Simulation summary

1. BiIrF8 (P21/m): r²SCAN+rVV10 V/N 14.3 Å3/atom
2. RbLiBi2Mo4O16 (C2/c): r2SCAN meta-GGA V/N 14.1 Å3/atom [expt.: volume 14.03 Å³/atom (diffraction)]
3. RhPdB (C2/m): r2SCAN meta-GGA V/N 11.7 Å3/atom
4. Zr2TiCu (P4/mmm): r2SCAN meta-GGA V/N 18.7 Å3/atom
5. C6H12F6N2OSi (P21): r²SCAN+rVV10 V/N 8.7 Å3/atom [expt.: volume 9.28 Å³/atom (100 K, diffraction)]
6. Ti2Mn12P7 (P-6): r2SCAN meta-GGA V/N 12.5 Å3/atom
7. Tl2AgNpCl8 (P2/m): r²SCAN+U V/N 31.6 Å3/atom
8. CaGdPd4In2 (P-6m2): r2SCAN meta-GGA V/N 20.6 Å3/atom
9. HfIrZn (Cmcm): r2SCAN meta-GGA V/N 16.7 Å3/atom
10. BaMgSe2 (Pnma): r²SCAN+rVV10 V/N 28.1 Å3/atom
11. C5H4N6O4 (Pca21): r²SCAN+rVV10 V/N 10.6 Å3/atom [expt.: volume 11.19 Å³/atom (173 K, diffraction)]
12. Y12Rh6In (Im-3): r2SCAN meta-GGA V/N 25.5 Å3/atom
13. Fe6AlSi (P4/mmm): r2SCAN meta-GGA V/N 11.8 Å3/atom
14. Ca4AgGa (C2/c): r2SCAN meta-GGA V/N 31.9 Å3/atom
15. KVBrCl4 (C2/m): r²SCAN+U+rVV10 V/N 27.9 Å3/atom
16. GaSb2O6 (P42/mnm): r2SCAN meta-GGA V/N 11.7 Å3/atom